Compound	Symmetry	Case	experimental value	Functional	Remark	Result
AlMgNbO<sub>6</sub>Sr	F-43m	-	-	GW (G₀W₀@HSE06)	-	median energy of the optical transitions 10.34 eV
GaPtSr	P-6m2	-	-	mBEEF	-	volume 24 Å³ per atom
Ba<sub>4</sub>I<sub>4</sub>S<sub>3</sub>Se	C2	-	-	PET-OMat-S (machine-learned potential)	-	bulk modulus 20 GPa
O<sub>5</sub>SW<sub>2</sub>	P4mm	+1.5% biaxial strain in the (110) plane	-	HSE	doubtful: two programs disagree under PBEsol	lattice constant c 5.833 Å; shortest distance from W to its first shell of neighbours 1.681 Å
Ag<sub>3</sub>Al	I4/mmm	-	-	HSE	-	calculated band gap 0.0 eV
Cd4Zn2Se5Te	P3m1	at 0.5 GPa	-	HISS+SOC	-	calculated smallest direct gap 0.779 eV
AlCuPt<sub>2</sub>	P4mm	-	-	EAM (force field)	-	lowest optical phonon at the zone centre (negative if imaginary) 99.70 cm⁻¹
Hf2PtSe3Te3	Cm	-1% uniaxial strain along [010]	-	rVV10	-	energy relative to the unstrained cell 0.745 meV/atom; uniaxial stress, positive in tension -0.879 GPa
KAgCu2Br4	I222	-	-	optB88-vdW	-	volume 28 Å³ per atom
Pd<sub>2</sub>ScZn<sub>3</sub>	P4mm	-	-	r2SCAN+D3(BJ)+SOC	-	density of states within about 0.4 eV of the Fermi level 0.403 states/eV per atom
SbB3As4	P-4m2	-	-	BEEF-vdW	-	volume 18 Å³ per atom
HfZr2N	C2	-	-	r2SCAN+SOC	-	density of states within about 0.2 eV of the Fermi level 0.448 states/eV per atom
CaLa<sub>2</sub>O<sub>6</sub>Zr	R3	-	-	DD-RSH-CAM	-	calculated smallest direct gap 7.506 eV
RbAgBr2	R-3m	-	-	DFT-LDA	-	volume 28 Å³ per atom
P<sub>2</sub>Se	P2<sub>1</sub>/m	-	-	rSCAN	doubtful: the gap is so narrow that the bands may be inverted	hole mass (harmonic mean over directions) 0.389 m_e
Ba3Ti2Se6	I4/mmm	-	-	HSE	-	calculated band gap 0.0 eV
N<sub>2</sub>Y	C2/c	-	-	GGA-PBEsol	-	density of states within about 0.2 eV of the Fermi level 0.465 states/eV per atom; Drude plasma energy (mean over directions) 4.664 eV; resistivity times mean free path, ρλ (mean over directions) 11.45 10⁻¹⁶ Ω m²
BaGa4Al3	P4/mmm	-	-	r2SCAN+SOC	-	volume 22 Å³ per atom
AlGa<sub>2</sub>N<sub>5</sub>Y<sub>2</sub>	R-3m	-	-	GGA-PBEsol	-	elastic Debye temperature 573.2 K
Bi4As2Se3	P-3m1	-	-	r²SCAN	-	mean electron effective mass 0.11 electron masses
As<sub>2</sub>Gd<sub>6</sub>PSb<sub>3</sub>	C2/m	-	-	GGA-PBEsol	-	bulk modulus 70 GPa
LaNbSe<sub>4</sub>	P2/c	-	-	SevenNet-0+D3(BJ) (machine-learned potential)	-	shear modulus (Hill average) 10.63 GPa; Young's modulus (Hill average) 29.80 GPa; Poisson's ratio (Hill average) 0.402; longitudinal speed of sound in a polycrystal 3.319 km/s; transverse speed of sound in a polycrystal 1.346 km/s; elastic Debye temperature 153.5 K
CdAlSbSe	R3m	-3.6% biaxial strain in the (0001) plane	-	PBEsol0	-	calculated smallest direct gap 1.570 eV
CoNiPt<sub>2</sub>	P4/mmm	-	-	HISS	-	density of states within about 0.2 eV of the Fermi level 0.399 states/eV per atom; spin polarisation near the Fermi level -53.07 %; largest spin moment on one atom 2.383 μB
ThOsH6	R-3m	+3% biaxial strain in the (10-10) plane, other dimensions held	-	HSE	-	calculated smallest direct gap 3.603 eV
CuV<sub>5</sub>	Cmmm	-	-	HSE	-	calculated band gap 0.0 eV
ilmenite-type O<sub>3</sub>TiZn	R-3	+1.5% uniaxial strain along [0001]	unstrained O3TiZn (R-3): band gap = 3.1 eV	GGA-PBEsol	-	calculated smallest direct gap 3.076 eV
B2 CuPd	-	-	volume = 13.34 Å³/atom (diffraction)	r2SCAN+rVV10	-	volume 13 Å³ per atom
B1 PbSe	-	at 2 GPa	PbSe (halite, Fm-3m) at ambient pressure: band gap = 0.27 eV	PBEsol+SOC	doubtful: the gap is so narrow that the bands may be crossed or inverted	calculated band gap 0.1 eV
PdS<sub>4</sub>Sn	C2/m	-	-	HSE06+D3(BJ)	-	formation energy -0.5 eV per atom
AsBaGaRh<sub>2</sub>	I4mm	-	-	PBEsol+DMFT	-	largest lasting moment of a d shell in the paramagnet 0.032 μB; largest instantaneous moment of a d shell 1.173 μB; mass enhancement of the quasiparticles 1.068
GaGeIr	F-43m	-	-	r²SCAN	-	calculated band gap 0.0 eV